DFT results

crystal	symmetry	system	measured	functional	remark	result
Cr3MnSe4	P2/m	+3.6% uniaxial strain along [100]	-	PET-OMat-S (machine-learned potential)	-	cell volume per atom 19.5 Å³/atom
maricite-type NaMnPO$_{4}$	-	-0.5% (100) biaxial strain	-	r2SCAN+rVV10	not the ground state	highest spin moment of any atom 4.189 μ_B
NiCuIn$_{4}$ intermetallic	I422, #97	-	-	GGA-PBE	doubtful: it includes the strain energy of another functional's geometry	E$_{form}$ -0.05 eV/atom
Al$_{2}$NP	R3m, #160	-2.25% axial strain along [0001] at fixed cross-section	-	PET-OMat-S+D3(BJ) (machine-learned potential)	without LO-TO splitting	highest phonon wavenumber at q = 0 (without LO–TO splitting) 677 cm⁻¹
AgO$_{4}$I	I-42m, #121	+0.8% (001) biaxial strain	unstrained AgO4I (I41/a): density = 5.57 g/cm³	PBE+D3(BJ)	-	unit-cell parameter a 5.261 angstrom; ρ 5.022 g/cm3; out-of-plane strain normal to (001) -1.003 %
BaSn3O4	-	sheet, on the lattice of PbSn3O4	-	PBE+D3	doubtful	valence band maximum below the vacuum level 4.99 eV
lithium lutetium aluminum selenide LiLu$_{4}$AlSe$_{8}$	F-43m, #216	+1.2% (110) biaxial strain	-	HSE06@PBE	-	computed smallest valence-to-conduction band gap at the same k-point 1.398 eV
silver zinc gallium oxide AgZn$_{2}$GaO$_{4}$	P2/m, #10	+2.4% axial strain along [001] at fixed cross-section	-	GGA-PBEsol	-	nearest-neighbor distance averaged over all atoms 2.028 angstrom; shortest Ga–neighbor distance in the first coordination shell 2.000 angstrom; longest Ga–X distance (X = first-shell neighbor) 2.054 angstrom
lithium iridium oxide Li$_{2}$IrO$_{3}$	C2/m, #12	uniaxially strained by +1% along [001]	Li2IrO3 (Fddd): ordered moment = 0.47 μB (for Ir, for a moment that rotates on an ellipse, at 5.6 K, by neutron diffraction, on a powder)	GGA-PBEsol	-	highest spin moment of any atom 0.544 μ_B; elastic strain energy 0.093 meV/atom; σ (uniaxial, tension positive) 0.496 GPa
HfSnTe4	-	sheet	-	GGA-PBEsol	doubtful	density of states within about 0.2 eV of the Fermi energy 0.321 states/eV per atom
indium vanadium carbide InVC$_{2}$	R3m, #160	-	-	GGA-PBEsol	-	unit-cell parameter a 3.404 angstrom; c-axis lattice parameter 16.30 angstrom; ρ 5.782 g/cm3; nearest-neighbor distance averaged over all atoms 1.943 angstrom; shortest V–neighbor distance in the first coordination shell 1.792 angstrom; longest V–X distance (X = first-shell neighbor) 2.017 angstrom
barium calcium titanium oxide BaCaTi$_{2}$O$_{6}$	Pmm2, #25	-	-	GGA-PBE	-	computed smallest valence-to-conduction band gap at the same k-point 2.326 eV